Calculated properties

Formula & Symmetry & Case & experiment & Method & Remark & Result \\
\hline
NbMn & - & (010) film, about 11 Å thick ({110} on the underlying cubic axes), with Cr for the outermost Mn & - & vdW-DF-cx & - & total magnetic moment per atom 0.11 Bohr magnetons per atom \\
tetragonal TaMoN & #129 & (100) facet, 6.2 Å slab & - & GGA-PBE & - & surface energy 3.05 J m⁻² \\
monoclinic TiSiO$_{4}$ & #13 & (001) facet, 4.5 Å slab & - & GGA-PBE & - & electron affinity 4.42 eV \\
monoclinic ordered Mg$_{0.5}$Zn$_{0.5}$I$_{2}$ & #10 & - & - & GLLB-SC & - & computed direct gap E$_{g}$,dir 3.448 eV \\
trigonal CaGaGeH & #156 & (11-20) facet, 8.3 Å slab & - & LAK & - & ionization energy 4.30 eV \\
orthorhombic WO$_{3}$ & #63 & Mo incorporated on the W sublattice, site fraction 1/8 & - & GGA-PBE & doubtful: the cells may differ in a second way, such as a distortion that only some of them made, so their differences needn't come from the stated change & unit-cell parameter a 5.508 Å; unit-cell parameter b 5.516 Å; lattice parameter c 7.563 Å; average distance from the impurity site to the 6 nearest atoms 1.937 Å; volume change per atom -0.116 % \\
Sb2SeTe2 & R3m & sheet, 2 layers & - & LDA & - & cleavage energy 0.37 J m⁻² \\
orthorhombic ordered Mg$_{0.5}$Zn$_{0.5}$ & #59 & - & - & GGA-PBE & - & V/N 18.5 Å³/atom \\
hexagonal ordered Ta$_{0.4}$Nb$_{0.6}$N & #187 & neutral Nb-site vacancy (site 2 of 2), pure-element reservoirs, 40-atom supercell & - & GGA-PBE & - & formation energy 3.55 eV \\
anatase TiO$_{2}$ & - & neutral O self-interstitial, O-rich environment, 30 atoms per supercell & - & r²SCAN & doubtful: it includes the strain energy of another functional's geometry & formation energy 1.40 eV \\
Mg3Cd & P63/mmc & (0001) surface, 5.1 Å film & - & GGA-PBE & doubtful & Fermi-level density of states 0.469 states/eV per atom \\
PdNiGeSi & Pmc21 & - & - & GGA-PBE & - & enthalpy of formation -0.41 eV atom⁻¹ \\
orthorhombic Sc$_{2}$AlN$_{3}$ & #36 & Pb incorporated on the Al sublattice, site fraction 1/6 & - & GGA-PBEsol & - & substitutional energy 6.04 eV \\
monoclinic CoNiGeSi & #11 & (001) facet, 5.8 Å slab & - & r²SCAN & - & near-Fermi-level density of states (DOS, window half-width ≈ 0.2 eV) 0.538 states/eV per atom \\
FeB-type TiSi & - & - & formation enthalpy -145 kJ/mol, or -0.752 eV/atom (direct reaction calorimetry) & AM05 & doubtful: it includes the strain energy of another functional's geometry & enthalpy of formation -0.87 eV atom⁻¹ \\
tetragonal scheelite KO$_{4}$I & - & (001) facet, 9.7 Å slab & - & PBE0@PBE & - & computed band gap 5.38 eV \\
Ge5Si11 & Pm & neutral Si vacancy (site 1 of 11), 32-atom cell & - & GGA-PBEsol & - & average outward displacement of the defect's nearest neighbors -0.236 Å; largest atomic shift in the host crystal 0.337 Å \\
zinc-blende BP & #216 & (110) facet, 9.6 Å slab & - & PET-OMAD-S (machine-learned potential) & - & surface energy 2.24 J m⁻² \\
PtNiAg2Al6 & Cm & Si substituting for Al (next to 3 Ag, 6 Al, 1 Ni and 1 Pt), 5.56% Si & - & LDA & - & near-Fermi-level density of states (DOS, window half-width ≈ 0.4 eV) 0.235 states/eV per atom \\
trigonal Mo$_{3}$CrN$_{4}$ & #164 & - & - & GGA-PBE & doubtful & near-Fermi-level density of states (DOS, window half-width ≈ 0.4 eV) 0.527 states/eV per atom \\
tetragonal FeCo$_{4}$ & #139 & (110) facet, 6.9 Å slab & - & MACE-MPA-0 (machine-learned potential) & - & surface energy 2.41 J m⁻² \\
hexagonal Ba$_{2}$Li$_{2}$CS & #187 & (11-20) facet, 8.3 Å slab & - & LDA & doubtful: it includes the strain energy of another functional's geometry & surface energy 0.56 J m⁻² \\
TiVRuC & P-3m1 & neutral C vacancy (next to 6 V), 32-atom cell, from the pure elements & - & LDA & doubtful: it includes the strain energy of another functional's geometry & formation energy 2.23 eV \\
monoclinic CdBiS$_{2}$Br & #12 & (110) facet, 7.8 Å slab & - & HSE03 & - & electron affinity 4.06 eV \\